First-principles data

1. hexagonal HfN (P63/mmc): DFT (PBEsol) volume 11.3 Å³/atom; vs measured: HfN (Fm-3m): volume = 11.53 Å³/atom (diffraction)
2. trigonal MgHgO2 (P3m1): DFT (PBEsol) volume 14.4 Å³/atom
3. orthorhombic SnSiO4 (Cmmm): DFT (PBE) volume 10.3 Å³/atom
4. Ag (R-3m): DFT (r2SCAN) volume 17.3 Å³/atom; vs measured: Ag (Fm-3m): volume = 17.05 Å³/atom (293 K, diffraction)
5. cubic BaTiO3 (Pm-3m): DFT (r2SCAN) volume 12.9 Å³/atom; vs measured: volume = 12.89 Å³/atom (diffraction)
6. B2 TiZn (Pm-3m): PET-MAD-S 1.6 (machine-learned potential) volume 15.3 Å³/atom
7. NiAs-type NiBi: DFT (r2SCAN) volume 19.2 Å³/atom
8. tetragonal PbZrS2F2 (P4mm): MACE-MPA-0+D3(BJ) (machine-learned potential) volume 16.8 Å³/atom